{"compound": "ScCl3", "space_group": "R-3, #148", "system": "Te(Cl) center, under +1.5% of biaxial strain in the (0001) plane, 1 in 24", "method": "r2SCANh", "remark": "doubtful", "calculated largest eigenvalue gap in the neighborhood of the Fermi level [eV]": 1.913}
{"compound": "Ca3BN3", "space_group": "P4/mmm, #123", "system": "neutral V(N) center (5-fold site), 28-atom cell", "method": "GGA-PBEsol", "remark": "doubtful", "calculated largest eigenvalue gap in the neighborhood of the Fermi level [eV]": 0.541}
{"compound": "Tl3AsSe3", "space_group": "R3m, #160", "method": "GGA-PBE", "calculated largest eigenvalue gap in the neighborhood of the Fermi level [eV]": 0.894, "calculated electronic gap between occupied and empty levels [eV]": 0.894, "experiment": "band gap 1.3 eV"}
{"compound": "GeBiSbTe4", "space_group": "R3m, #160", "method": "HSE06@PBE", "remark": "doubtful: the step to a band edge, which was taken from another method's bands, may not hold here", "calculated largest eigenvalue gap in the neighborhood of the Fermi level [eV]": 0.246, "calculated electronic gap between occupied and empty levels [eV]": 0.246, "experiment": "GeBiSbTe4 (trigonal, R-3m): band gap 0.2 eV"}
{"compound": "MgCd3Zn2O6", "space_group": "P3m1, #156", "system": "neutral V(O) center (site 5 of 6), 36-atom cell", "method": "GGA-PBEsol", "calculated largest eigenvalue gap in the neighborhood of the Fermi level [eV]": 0.522, "calculated electronic gap between occupied and empty levels [eV]": 0.522}
{"compound": "ScAgO2", "space_group": "P63/mmc", "system": "neutral Sc vacancy, 32-atom cell", "method": "r²SCAN", "calculated largest eigenvalue gap in the neighborhood of the Fermi level [eV]": 2.130, "calculated electronic gap between occupied and empty levels [eV]": 0.000, "experiment": "undoped ScAgO2 (R-3m): optical gap 3.8 eV (powder, diffuse reflectance)"}
{"compound": "HfSe2", "system": "sheet, under +1% of biaxial strain in its plane", "method": "HSE", "calculated largest eigenvalue gap in the neighborhood of the Fermi level [eV]": 1.308, "calculated electronic gap between occupied and empty levels [eV]": 1.308}
{"compound": "W4S7Se", "space_group": "P3m1, #156", "method": "HSE06@PBE", "calculated largest eigenvalue gap in the neighborhood of the Fermi level [eV]": 1.254, "calculated electronic gap between occupied and empty levels [eV]": 1.254}